Simulation summary

KLiYF5 in #14 by DFT-r2SCAN → nearest neighbours (Li–F) 1.81 Å, nearest neighbours (Y–F) 2.20 Å, nearest neighbours (K–F) 2.60 Å
Rb3LaAc2S6 in #12 by r2SCAN+rVV10 → electrons per atom (filled shells, Ac 5f) 0.5, band centre from the valence band top (filled shells, Ac 5f) -1.77 eV, electrons per atom (filled shells, S 3p) 4.9, band centre from the valence band top (filled shells, S 3p) -0.81 eV
Ti3Pd2Si3 in Cmcm by DFT-r2SCAN → formation energy -0.78 eV per atom
Ca2TiPt4Si3 in #115 by DFT-r2SCAN → quadrupole coupling size (Ti) 9.16 MHz, highest NQR line (Ti) 1.96 MHz
Ca5ScMg6 in #71 by DFT-r2SCAN → width of hyperbolic range 0.00 eV, mean interband ε2 from 800 to 2500 nm 18
La2ScIr4Ga3 in #115 by DFT-r2SCAN → colour CIELAB (L*) 76, colour CIELAB (a*) 1, colour CIELAB (b*) -1, colour CIELAB (C*) 1
orthorhombic perovskite CaVO3 by DFT-HSE06 → theoretical band gap 1.72 eV
KCuFe(PO4)2 in #14 by r2SCAN+U → volume 12.5 Å³ per atom; vs experiment: volume = 12.39 Å³/atom (293 K, diffraction)
SrNi2Si2N in #139 by DFT-r2SCAN → reflectance (450 nm) 30 %, reflectance (550 nm) 35 %, reflectance (633 nm) 38 %, reflectance (650 nm) 41 %
AgPtF6 in #2 by DFT-r2SCAN → elastic constant (C45) 1.7 GPa, elastic constant (C46) -4.6 GPa, elastic constant (C56) 6.8 GPa
CaTi3O(PO4)3 in #11 by r2SCAN+U → magnetic moment 0.05 μB per atom
Pt2GeO6 in #12 by r2SCAN+rVV10 → gap slope with pressure 1.2 meV/GPa, theoretical gap slope with log volume -0.06 eV, theoretical least direct gap slope with log volume 0.25 eV, hydrostatic bulk modulus 53.7 GPa
Ba2Ca3InAl5 in #187 by DFT-r2SCAN → wavelength (dip in reflectance) 670 nm, reflectance (dip in reflectance) 48 %
BaPdO(AsO4) in #15 by DFT-r2SCAN → electrons per atom (filled shells, As 4p) 1.2, band centre from the valence band top (filled shells, As 4p) -4.81 eV, electrons per atom (filled shells, O 2p) 5.0, band centre from the valence band top (filled shells, O 2p) -2.81 eV
ZrPdSi3 in #10 by DFT-r2SCAN → states at the Fermi level 0.22 per eV per atom
Ba4IrSe in #12 by r2SCAN+rVV10 → field gradient Vzz (Se) -2.32 ×10²¹ V/m², field gradient's asymmetry (Se) 0.58
Yb2Cu(SO4)2(TeO3)2 in #2 by r2SCAN+U → theoretical least direct gap 0.81 eV
Cs3RbTe2O8 in #164 by DFT-r2SCAN → electron density of states mass 0.60 m_e, effective density of conduction states at 300 K 1.2e+19 per cm³, distance to the next conduction band 0.83 eV, hole mass 17 m_e, hole density of states mass 21 m_e, effective density of valence states at 300 K 2.5e+21 per cm³
RaSr2P2 in P-3m1 by r2SCAN+rVV10 → formation energy -1.23 eV per atom
ordered Au2In0.5Al0.5 in #12 by DFT-r2SCAN → volume 17.9 Å³ per atom
FeSc7Cl12 in #148 by r2SCAN shifted to the HSE06 gap → refractive index at 589 nm (across c) 2.86, refractive index at 589 nm (along c) 2.85
Hf2ZrPtAu2Al3 in #38 by DFT-r2SCAN → formation energy -0.85 eV per atom
Sc5Se5S2 in #12 by DFT-r2SCAN (remark: metallic, and in good metals electrons carry most of the heat) → bulk over shear modulus 1.92, longitudinal sound speed 5.52 km/s, transverse sound speed 3.06 km/s, mean sound speed 3.41 km/s, Debye temperature 366 K, minimum lattice thermal conductivity 0.84 W/(m K)
Ti2NbP2 in #127 by DFT-r2SCAN → states at the Fermi level per eV per atom of its element (Ti 3d) 0.77, states at the Fermi level per eV per atom of its element (Nb 4d) 0.99, states at the Fermi level per eV per atom of its element (P 3p) 0.13